Crystal	Space group	Case	Method	Remark	Highest optical phonon frequency at Γ [cm⁻¹]	expt.
SbB3P2As2	P3m1	-	SevenNet-l3i5 (machine-learned potential)	without LO-TO splitting	730	-
Ga3AlAsBi3	Pmm2	-	PBEsol	without LO-TO splitting	306	-
LaGe2NbO8	I-4	-	CAM-B3LYP	without LO-TO splitting	812	-
ordered Cd0.2Zn0.8Te	I-4m2	-	r2SCAN	without LO-TO splitting	195	-
intermetallic CdYAuGa	F-43m	-	HSE06	without LO-TO splitting	167	-
intermetallic SrLaAg2Ga2	P-3m1	-1.2% uniaxial strain parallel to [11-20]	r2SCAN	doubtful: the k-mesh, or the interpolation on it, may be too coarse; without LO-TO splitting	165	-
CaMo2O4	I41/amd	+3.6% uniaxial strain along [100], other dimensions held	r2SCAN	without LO-TO splitting	569	-
In2AlNSb2	P3m1	-	PBEsol	without LO-TO splitting	667	-
tin zinc sulfide (SnZn4S5)	Imm2	lattice parameters set to SnZn4Se5 values	PBEsol	doubtful: the cells may differ in a second way, such as a distortion that only some of them made, so their differences needn't come from the stated change; without LO-TO splitting	279	-
intermetallic TaPd	P4/nmm	+0.8% uniaxial strain parallel to [100]	PBEsol	without LO-TO splitting	195	-
intermetallic TiMo7	P4/mmm	under biaxial strain of -2% in the (001) plane	PBEsol	without LO-TO splitting	315	-
Zr3VCN	Imm2	-	PBEsol	without LO-TO splitting	696	-
zinc nitride (ZnN)	F-43m	-	LDA	without LO-TO splitting	444	-
CdInAlSe3Te	P1	+3.6% uniaxial strain along [100]	r2SCAN	without LO-TO splitting	349	-
BaZnOTe	P63mc	-	r2SCAN	without LO-TO splitting	573	-
InHf2Ti	P4/mmm	-	PBEsol	without LO-TO splitting	248	-
hafnium palladium silicide (HfPdSi)	Pnma	-	PET-OMAD-S (machine-learned potential)	without LO-TO splitting	359	-
ScBrI2	C2/m	at 1.5 GPa	MACE-MPA-0+D3(BJ) (machine-learned potential)	without LO-TO splitting	265	-
In2AlP2As	Cm	at 1.5 GPa	PBEsol	without LO-TO splitting	414	-
Ge7C	Pm	-	HSE06	without LO-TO splitting	626	-
tantalum aluminum silicide (Ta6AlSi)	Pm-3	-	MACE-MPA-0 (machine-learned potential)	without LO-TO splitting	222	-
gold indium tin antimonide (Au2InSnSb2)	R3m	-	HSE06	without LO-TO splitting	124	-
intermetallic Ca2GaSn	P4/mmm	-	PBEsol	without LO-TO splitting	215	-
intermetallic V8Au	I4/mmm	under biaxial strain of +1% in the (001) plane	PBEsol	without LO-TO splitting	336	-
K2AgSbO4	I-4	-	r2SCAN	without LO-TO splitting	699	-
lithium silver hafnium selenide (LiAg3HfSe4)	P-43m	-	SevenNet-l3i5+D3(BJ) (machine-learned potential)	without LO-TO splitting	206	-
zinc-blende ZnSe	F-43m	+1.5% uniaxial strain along [110]	PBEsol	without LO-TO splitting	208	unstrained ZnSe (zincblende, F-43m): highest zone-centre phonon 207 cm⁻¹ (Raman scattering)
intermetallic TaNi	P4/nmm	under biaxial strain of -0.75% in the (001) plane	EAM (force field)	without LO-TO splitting	236	-
dinickel boride	I4/mcm	under biaxial strain of +1% in the (001) plane	PET-MAD-S 1.6 (machine-learned potential)	without LO-TO splitting	468	-
titanium trisulphide	Cmcm	under biaxial strain of -0.75% in the (010) plane	GFN1-xTB (tight binding)	doubtful: it relaxed to a cell whose proportions differ from the given one's by over 8%; without LO-TO splitting	471	unstrained TiS3 (P21/m): highest zone-centre phonon 559 cm⁻¹ (298 K, Ag mode, Raman)
Tl2Ga3P3S3	Pm	lattice parameters set to Tl2In3P3S3 values	HSE06	without LO-TO splitting	366	-
ordered GaP0.75As0.25	P3m1	under biaxial strain of +0.5% in the (11-20) plane	PBEsol	without LO-TO splitting	370	-